{"compound": "trigonal Sn2Ge9Si", "space_group": "P3m1", "method": "HSEsol+SOC", "volume [Å³/atom]": 23.9}
{"compound": "C15b Laves phase Cu4SnMg", "method": "HISS", "density of states within about 0.2 eV of the Fermi level [states/eV per atom]": 0.115}
{"compound": "InGaAs2O8", "space_group": "Immm", "method": "LDA", "hole mass (harmonic mean over directions) [m_e]": 1.350, "shear modulus (Hill average) [GPa]": 94.85, "Young's modulus (Hill average) [GPa]": 247.3, "highest zone-centre vibration of the computed cell [cm⁻¹]": 816.5, "Poisson's ratio (Hill average)": 0.304, "longitudinal speed of sound in a polycrystal [km/s]": 7.314}
{"compound": "CdI2-type ZrTe2", "method": "LDA", "lowest optical phonon at the zone centre (negative if imaginary) [cm⁻¹]": 103.8}
{"compound": "orthorhombic Hg4Br3Cl3I2", "space_group": "Fmm2", "method": "r2SCAN+D3(BJ)", "remark": "doubtful: the cell and its end members may not have kept one structure", "energy of mixing from Hg2Br3I and Hg2Cl3I in the Pmm2 structure [meV/atom]": 4.349}
{"compound": "rhombohedral AlTe", "space_group": "R-3m", "system": "-1.5% biaxial strain in the (0001) plane", "method": "r2SCANh", "theoretical band gap [eV]": 1.73}
{"compound": "2H-NbS2", "space_group": "P63/mmc", "system": "-1.2% biaxial strain in the (0001) plane", "method": "HSE06+D3(BJ)", "volume [Å³/atom]": 17.3}
{"compound": "monoclinic Hg3SSeTe", "space_group": "Cm", "method": "r2SCAN", "volume [Å³/atom]": 30.2}
{"compound": "trigonal Ti3Si5C8", "space_group": "P3m1", "method": "r2SCAN", "mean electron effective mass [m_e]": 0.51}
{"compound": "chalcopyrite CdGeP2", "space_group": "I-42d", "system": "+1% biaxial strain in the (001) plane, other dimensions held", "method": "HSE06", "mean distance to the nearest neighbour [Å]": 2.410, "shortest distance from Cd to its first shell of neighbours [Å]": 2.588, "longest distance from Cd to its first shell of neighbours [Å]": 2.588}
{"compound": "tetragonal AuSr2Sb", "space_group": "P4/mmm", "method": "PBEsol", "longitudinal speed of sound in a polycrystal [km/s]": 3.211, "transverse speed of sound in a polycrystal [km/s]": 1.794, "elastic Debye temperature [K]": 193.0}
{"compound": "Ta3W5", "space_group": "Im-3m", "method": "PBEsol", "Poisson's ratio (Hill average)": 0.317, "longitudinal speed of sound in a polycrystal [km/s]": 4.843, "transverse speed of sound in a polycrystal [km/s]": 2.506, "elastic Debye temperature [K]": 329.6}
{"compound": "monoclinic PdCo4Pt", "space_group": "P2/m", "system": "on the lattice of MnCo4Pd", "method": "HSE06", "remark": "doubtful: a control may not isolate what it is meant to, or may not be quite as described", "net magnetic moment [μB/atom]": 1.48}
{"compound": "tetragonal SnGaAgS4", "space_group": "I-4", "method": "PBEsol", "remark": "without LO-TO splitting", "highest zone-center phonon frequency [cm-1]": 346}
{"compound": "3R-CuLaO2", "method": "MACE-MPA-0 (machine-learned potential)", "remark": "without LO-TO splitting", "highest zone-center phonon frequency [cm-1]": 618, "observed": "highest zone-centre phonon 652 cm⁻¹ (3-layer polytype, powder, Raman)"}
{"compound": "monoclinic TlBr2I", "space_group": "C2/m", "method": "r2SCAN", "hole mass (harmonic mean over directions) [m_e]": 1.171}